| crystal | space group | case | functional | remark | calculated smallest direct gap [eV] | measured |
|---|---|---|---|---|---|---|
| argutite (germanium oxide) | - | at a pressure of 8 GPa | GW (G₀W₀@PBE) | - | 4.570 | GeO2 (rutile, P42/mnm) at ambient pressure: band gap = 4.68 eV |
| Rb₆TlAlO₆ | No. 8 | - | HSE06@PBE | - | 2.821 | - |
| CsKHCl | No. 99 | uniaxial strain ε = -1.2% along [001] | r²SCAN | - | 3.691 | - |
| Sr₂TiSnO₆ | No. 123 | - | TPSS | - | 3.035 | - |
| ordered WS₁.₂₅Se₀.₇₅ | No. 156 | -2% biaxial strain parallel to (0001) | HSE06@PBE | - | 2.102 | - |
| Li₂TaNbO₆ | No. 146 | - | GGA-PBEsol | - | 4.143 | - |
| Sr₂SiCO₆ | No. 155 | +3% biaxial strain parallel to (0001) | GGA-PBE | - | 3.285 | - |
| Sc₂GaN₃ | No. 164 | lattice parameters set to Sc₂AlN₃ values | GGA-PBE | - | 1.933 | - |
| CaFe2O4-type CaCo₂O₄ | - | uniaxial strain ε = +1% along [100] | HSE | - | 3.492 | - |
| ordered Sn₀.₂₅Ge₀.₇₅O₂ | No. 71 | - | HSE06@PBE | - | 3.005 | - |
| GeSi2O6 | C222 | -0.8% biaxial strain in the (010) plane | HSE06@PBE | - | 6.420 | - |
| Cd₂HgS₃ | No. 156 | +2% biaxial strain parallel to (0001) | GW (G₀W₀@PBE) | - | 0.668 | - |
| CsCu₂Br₃ | No. 63 | - | GGA-PBEsol | - | 1.471 | optical gap = 3.89 eV (powder, photoluminescence excitation peak at room temperature) |
| rhombohedral BaTiO3 | R3m | at 12 GPa | HSE03 | - | 3.373 | BaTiO3 (tetragonal, P4mm) at ambient pressure: smallest direct gap = 3.13 eV (single crystal, 298 K, from k^2 extrapolation, optical absorption edge) |
| Al₅Sb₄Bi | No. 160 | - | HSE | - | 1.590 | - |
| KLiBi₂O₆ | No. 146 | - | HSE06@PBE | - | 0.968 | - |
| InAlO₃ | No. 8 | -2.25% [001] uniaxial strain, lateral dimensions fixed | GGA-PBE | - | 1.898 | - |
| Ag2HfWO6 | C2 | - | HSE06@PBE | - | 2.909 | - |
| Pb3ZrTi2O9 | Cmm2 | +2.25% shear strain between [010] and [100] | PBE+U | - | 2.856 | - |
| TeMoO₆ | No. 127 | at a pressure of 15 GPa | HSE06@PBE | - | 2.410 | - |
| ZrSiC₂ | No. 8 | uniaxial strain ε = -3% along [001] | DFT-LDA | doubtful: the gap is so narrow that the bands may be crossed or inverted | 0.130 | - |
| tetragonal lead titanium oxide | - | - | rev-vdW-DF2 | - | 2.224 | - |
| GaSbSeTe2 | - | sheet | HSE03 | - | 1.366 | - |
| SnCdO₂ | No. 99 | - | PBE+D3 | - | 1.135 | - |
| MgHgSeTe | No. 156 | - | HSEsol | - | 0.623 | - |
| tin tetrafluoride (SnF₄) | No. 139 | +0.8% biaxial strain parallel to (001) | SCAN | - | 4.194 | - |
| PbSr₃F₈ | No. 12 | - | PW91 | - | 5.400 | - |
| ordered Ge₀.₇₅Si₀.₂₅ | No. 115 | uniaxial strain ε = +1% along [001] | HSE06@PBE | - | 1.036 | - |
| CsCl-type caesium auride | - | uniaxial strain ε = -2% along [110] | B3LYP | - | 2.591 | - |
| CsBa₂PI₂ | No. 187 | +2.25% shear deformation between [0001] and [112̄0] | GW (G₀W₀@PBEsol) | - | 2.210 | - |
| MgSnO₂ | No. 74 | - | DFT-LDA | - | 1.712 | - |
| Be₃Zn₃S₄Se₂ | No. 8 | uniaxial strain ε = -0.5% along [001] | HSE06@PBE | - | 3.975 | - |